Computed values

crystal; space group; method; remark; longitudinal wave velocity of the polycrystalline aggregate [km/s]; speed of sound (shear waves, polycrystal) [km/s]; Debye temperature from elastic wave velocities [K]; lab value
Ti; #225; EAM (force field); -; 5.697; 2.771; 354.1; "Ti (P63/mmc): longitudinal speed of sound 6260 m/s (293 K), transverse speed of sound 3.125 km/s (polycrystal, 295 K); Ti (phase not stated): Debye temperature 420 K (mostly from low-temperature calorimetry)"
CsBi2; #227; PET-OMAD-S (machine-learned potential); -; 2.420; 1.295; 129.2; Debye temperature 123 K (single crystal, calorimetric, low-temperature specific heat)
TmNiAs; F-43m; PET-OMat-S (machine-learned potential); -; 4.609; 2.641; 331.4; -
Ba; #229; PET-OMAD-S (machine-learned potential); -; 1.910; 1.170; 99.20; longitudinal speed of sound 2080 m/s (295 K), transverse speed of sound 1160 m/s, or 1.16 km/s (295 K), Debye temperature 110 K (approximate value)
B1 SnC; -; PET-OMAD-S (machine-learned potential); -; 6.060; 3.674; 509.8; -
face-centered cubic Mo; -; EAM (force field); doubtful: the cell is unstable against strain in DFT; 4.746; 2.420; 311.1; Mo (Im-3m): longitudinal speed of sound 6250 m/s, or 6.25 km/s (298 K), transverse speed of sound 3505 m/s (293 K), Debye temperature 375 K (calorimetric, heat capacity fit)
rocksalt CdTe; -; CHGNet 0.3.0 (machine-learned potential); -; 2.762; 0.670; 74.26; "CdTe (cubic, F-43m): Debye temperature 160 K; CdTe (zincblende, F-43m): longitudinal speed of sound 3.4 km/s (300 K), transverse speed of sound 1.7 km/s (300 K)"
Hf3N4; #227; PET-OMat-S (machine-learned potential); -; 5.462; 2.736; 385.7; -